DFT results

r²SCAN+U run on CaNiScO4 (P21/c) finished: calculated density = 4.55 g/cm^3, energy relative to competing phases = 40 meV per atom
DFT-HSE06 run on monoclinic B2 Ni1 O4 (C2/c) finished: formation enthalpy = -2.22 eV per atom
DFT-r2SCAN run on rhombohedral Ge5 Si1 Sn1 (R-3m) finished: calculated density = 5.30 g/cm^3, energy relative to competing phases = 131 meV per atom, cohesive energy of the solid = 3.77 eV per atom, density of states at the Fermi energy = 0.21 per eV per atom
DFT-HSE06 run on BeInAl2SiN5 (P1) finished: calculated E_g^dir = 4.61 eV, calculated density = 4.44 g/cm^3, energy relative to competing phases = 78 meV per atom
DFT-r2SCAN run on monoclinic Mo2 O8 Zr1 (C2/c) finished: volume = 13.1 Å3/atom [measured: volume 13.00 Å³/atom (diffraction)]
rev-vdW-DF2 run on orthorhombic Po1 Se1 Te1 (Cmc21) finished: formation enthalpy = 0.04 eV per atom
DFT-r2SCAN run on monoclinic Ba1 N1 S4 V3 (P21/m), non-spin-polarized finished: volume = 19.8 Å3/atom
DFT-r2SCAN run on Nb2RuRh4Pt (I4/mmm), (101) surface finished: surface energy per unit area = 2.46 J m⁻²
DFT-r2SCAN run on monoclinic Ag1 Cu1 F4 (P21) finished: volume = 13.0 Å3/atom
DFT-r2SCAN run on cubic Cu1 In3 O6 (Ia-3) finished: elastic shear modulus = 67 GPa, modulus of elasticity in tension = 177 GPa
r²SCAN+rVV10 run on V2Au3P3 (Pmmn) finished: calculated density = 10.75 g/cm^3, energy relative to competing phases = 72 meV per atom, cohesive energy of the solid = 4.42 eV per atom, density of states at the Fermi energy = 0.32 per eV per atom
r²SCAN+rVV10 run on monoclinic N2 S2 Y2 Zr1 (P21/c) finished: volume = 18.2 Å3/atom
DFT-r2SCAN run on Ba3Nb2Mo2O12 (I41/amd) finished: formation enthalpy = -2.84 eV per atom
DFT-r2SCAN run on Mn2Pd (C2/m) (remark: the magnetic order is undecided) finished: magnetic moment = 0.07 μB/atom
r²SCAN+rVV10 run on tetragonal Hg9 Pd6 Te2 Zn1 (P-4m2) finished: calculated electronic band gap = 0.00 eV
r²SCAN+rVV10 run on Ca3IrO5 (Pmma) finished: volume = 14.0 Å3/atom